Simulation summary

compound, space group, case, theory, remark, result, experiment
AlBiO6Zn2, "R3, No. 146", -, AM05, -, V/N 10.8 Å³/atom, -
C2H9N4Te4P, Cc, -, HSE06+D3(BJ), -, calculated minimum vertical band gap 1.673 eV; mh* (harmonic average over directions) 0.869 m_0, -
Al6Mg2N, "Fm-3m, No. 225", -, DFT-PBEsol, -, density of states N(E) averaged over approximately EF ± 0.2 eV 0.506 states/eV per atom, -
α-Cl3Ti, "R-3, No. 148", cell parameters taken from CrCl3, r2SCAN+rVV10, -, magnetization M 0.25 μ_B/atom, -
HfMo4O16Zr, "C2/m, No. 12", "ε_[100] = +1%, uniaxial", DFT-r2SCAN, -, calculated bandgap energy 3.24 eV, -
4H-SZn, -, -, evGW@r2SCAN, -, calculated bandgap energy 4.03 eV, band gap 3.85 eV (4H)
GeNi4TiZn2, "Immm, No. 71", -, DFT-HSE06, doubtful: it includes the strain energy of another functional's geometry, relative energy taking the P4/mmm atomic ordering with 100% unlike-species pairs as zero -25.88 meV/atom, -
PdPt2Sb2, "R-3m, No. 166", "ε_[11-20] = +1%, uniaxial", WC, -, density of states N(E) averaged over approximately EF ± 0.2 eV 0.375 states/eV per atom, -
A15 SnTa3, -, -, DFT (LDA), -, density of states N(E) averaged over approximately EF ± 0.2 eV 1.181 states/eV per atom, -
O4PtTi, "P2/m, No. 10", -, SevenNet-l3i5 (machine-learned potential), -, V/N 11.0 Å³/atom, -
Sc2Te3, "Fddd, No. 70", -, SCAN0, -, calculated bandgap energy 1.50 eV, -
L21 GaIr2Mn, -, -, DFT-r2SCAN, -, bulk modulus B 238 GPa, -
Ag3AsS4, "Pmn21, No. 31", under biaxial strain of +2% in the (100) plane, DFT-PBEsol, doubtful: the gap is so narrow that the bands may be inverted, conduction-band effective mass 0.08 m_0, -
Mo2Se6V, "C2/m, No. 12", -, optB88-vdW, -, density of states N(E) averaged over approximately EF ± 0.2 eV 0.425 states/eV per atom; spin polarization around the Fermi energy 39.24 %; largest atomic spin magnetic moment 0.523 μB, -
TlMgSbBr6, P312, at 0.5 GPa, DFT-r2SCAN, -, calculated bandgap energy 2.84 eV, -
Hg6S4SeTe, "P3m1, No. 156", cell parameters taken from Cd6S4SeTe, DFT-r2SCAN, -, average nearest-neighbor distance ⟨dNN⟩ 2.581 Å; average nearest-neighbor distance at the 4-coordinate Hg site 2.619 Å, -
AsGaInSb, "Pm, No. 6", -, PET-MAD-S 1.6 (machine-learned potential), -, ΔEf -0.28 eV per atom, -
GeSb4Se7, "P-3m1, No. 164", pressure: 2 GPa, DFT (LDA), -, V/N 23.6 Å³/atom, -
Hg2MgZnSe4, Aem2, -, DFT-PBEsol, -, V/N 26.4 Å³/atom, -
AuScSn, "P-6m2, No. 187", -, OFR2, -, V/N 20.3 Å³/atom, AuScSn (F-43m): volume 22.04 Å³/atom (diffraction)
Mo5Ta2, "C2/m, No. 12", cell parameters taken from V2Mo5, DFT-PBEsol, -, θD from elastic constants 449.6 K, -
Br3ClGeTl2, "Immm, No. 71", -, WC, -, ΔEf -0.89 eV per atom, -
Ga2Al3P5, R3m, -, mBJ, -, calculated bandgap energy 2.36 eV, -
quaternary Heusler MnRhCoSn, F-43m, -, MACE-MPA-0 (machine-learned potential), -, ΔEf -0.25 eV per atom, -